compound & symmetry & system & functional & remark & result & experiment \\
\hline
CuSbTe2O8 & Pm & - & PBEsol & doubtful & conventional unit-cell parameter β 100.0 degrees; Te-site bond length averaged over the 4 nearest neighbours 1.892 Å & - \\
NbWCN & Pmm2 & +1.5% shear, axes [001] and [010] & PET-OMAD-S (machine-learned potential) & - & E$_{strain}$ 1.382 meV per atom; shear stress component 2.775 GPa & - \\
B2 CoAl & Pm-3m & +2% uniaxial strain along [111], other dimensions held & RPBE & - & average DOS within approximately ±0.2 eV of the Fermi level 0.482 states/eV per atom; Fermi velocity averaged over the Fermi surface 2.879 10⁵ m/s; E$_{strain}$ 4.907 meV per atom; uniaxial stress (tension positive) 6.424 GPa & - \\
gallium mononitride (GaN) & - & +3% (0001) biaxial strain & PBE+D3 & - & calculated E$_{g}$ (direct) 1.591 eV & unstrained GaN (P63mc): band gap 3.39 eV (300 K) \\
barium lead hafnium oxide (Ba$_{2}$PbHf$_{3}$O$_{9}$) & P4/mmm & - & PBEsol & doubtful & formation energy -3.13 eV atom⁻¹ & - \\
6H-CdI2 & P-3m1 & +1.5% biaxial strain in the (0001) plane & PET-OMAD-S+D3(BJ) (machine-learned potential) & - & mean atomic volume 32.9 Å^3/atom & unstrained CdI2 (P3m1): volume 35.45 Å³/atom (diffraction) \\
cobalt palladium silicide (CoPdSi$_{2}$) & P2$_{1}$ & +2% (100) biaxial strain & PBE & - & average DOS within approximately ±0.2 eV of the Fermi level 0.430 states/eV per atom; E$_{strain}$ 6.282 meV per atom; mean biaxial stress (tension positive) 3.806 GPa & - \\
niobium tungsten molybdenum sulfide (NbW$_{2}$MoS$_{8}$) & P$\bar{6}$m2 & - & PBE+D3(BJ) & - & mean atomic volume 17.6 Å^3/atom & - \\
Li4PCl & R-3m & -1.5% biaxial strain in the (0001) plane & GLLB-SC & - & calculated bandgap 2.66 eV & - \\
sodium tantalum vanadium oxide (Na$_{2}$TaVO$_{6}$) & Fm$\bar{3}$m & under 12 GPa pressure & PBEsol & - & mean atomic volume 10.7 Å^3/atom & - \\
MoAg intermetallic & Cmmm & - & PBEsol & without LO-TO splitting & highest Γ-point phonon frequency 213 1/cm & - \\
cadmium manganese sulfide (CdMnS$_{2}$) & C2/m & +2% (001) biaxial strain & PET-OMat-S (machine-learned potential) & - & mean atomic volume 19.8 Å^3/atom & - \\
MnCd & Pm-3m & - & r²SCAN & - & average DOS within approximately ±0.4 eV of the Fermi level 0.430 states/eV per atom; highest spin moment of any atom 3.992 Bohr magnetons & - \\
zirconium niobium carbide (ZrNb$_{3}$C$_{4}$) & R$\bar{3}$m & - & PBEsol & - & mean atomic volume 11.4 Å^3/atom & - \\
Ru3MnO8 & C2/m & +3% biaxial strain in the (001) plane & PBEsol & - & magnetization M 0.16 μ_B/atom & - \\
aluminum copper indium oxide (AlCu$_{2}$InO$_{4}$) & P$\bar{3}$m1 & -2.4% (0001) biaxial strain & MACE-MPA-0+D3(BJ) (machine-learned potential) & - & mean atomic volume 11.5 Å^3/atom & - \\
tetragonal LaC2 & I4/mmm & +0.8% uniaxial strain along [001] & r²SCAN & - & lowest zone-center optical phonon frequency (negative if imaginary) 286.7 1/cm & - \\
MnOF & Pnma & - & rev-vdW-DF2 & - & magnetization M 1.33 μ_B/atom & - \\
shandite Co$_{3}$Sn$_{2}$S$_{2}$ & - & spin-polarized, FM & vdW-DF-cx & doubtful: the smearing may have much effect on the result & highest spin moment of any atom 0.204 Bohr magnetons & Co3Sn2S2 (rhombohedral shandite, R-3m): ordered moment 0.3 μB (for Co, earlier transport measurements as cited) \\
ZrAu$_{2}$ intermetallic & I4/mmm & - & PBEsol & - & lowest zone-center optical phonon frequency (negative if imaginary) 106.2 1/cm & - \\
cadmium zinc oxide (CdZn$_{7}$O$_{8}$) & Amm2 & - & HSE06 & - & calculated E$_{g}$ (direct) 2.109 eV & - \\
magnesium mercury selenide (MgHgSe$_{2}$) & P3m1 & - & WC & without LO-TO splitting & highest Γ-point phonon frequency 275 1/cm & - \\
lead tin titanium oxide (Pb$_{2}$SnTiO$_{6}$) & P4/mmm & under 2 GPa pressure & PBEsol & - & a 3.995 Å; length of lattice vector c 7.939 Å; theoretical density 8.872 g cm⁻³; average distance from each atom to its closest neighbor 2.124 Å; minimum first-shell coordination distance d$_{min}$ of O 1.911 Å; largest O–ligand distance in the first coordination shell 2.059 Å & - \\
YLuTa2O8 & P2 & - & SCAN & - & electron effective mass m* 1.86 m₀ & - \\
rutile SnO2 & P42/mnm & - & GW (G0W0 from PBE) & - & calculated bandgap 2.51 eV & band gap 3.6 eV (n-type) \\
TaSi3C4 & P3m1 & - & r²SCAN & - & theoretical density 5.752 g cm⁻³; average distance from each atom to its closest neighbor 1.925 Å; a 3.146 Å; length of lattice vector c 21.11 Å; Ta-site bond length averaged over the 4 nearest neighbours 2.059 Å & - \\
magnesium zinc oxide (MgZn$_{2}$O$_{3}$) & P6$_{3}$mc & - & HSE06@PBE & - & calculated bandgap 3.18 eV & MgZn2O3 (alloy, P63mc): band gap 3.99 eV (film, optical transmission) \\
hafnium zirconate (HfZrO$_{4}$) & Pc & -1.5% (001) biaxial strain & PET-OMat-S+D3(BJ) (machine-learned potential) & - & E$_{strain}$ 6.414 meV per atom; mean biaxial stress (tension positive) -5.854 GPa & - \\
tungsten triselenide (WSe$_{3}$) & Pm$\bar{3}$m & - & PBEsol & - & average DOS within approximately ±0.2 eV of the Fermi level 0.733 states/eV per atom; total energy with respect to the P4/ncc structure 311.2 meV per atom & - \\
FeCo$_{3}$PtNi$_{3}$ intermetallic & P$\bar{4}$m2 & uniaxial strain ∥ [001]: -0.8% & MACE-MPA-0 (machine-learned potential) & - & mean atomic volume 11.8 Å^3/atom & - \\
palladium monoantimonide (PdSb) & F$\bar{4}$3m & - & r²SCAN & - & average DOS within approximately ±0.2 eV of the Fermi level 0.701 states/eV per atom; total energy with respect to the P63/mmc structure 392.7 meV per atom & - \\
Ag2TaNbO6 & R3 & - & PBEsol & - & electron effective mass m* 0.60 m₀ & - \\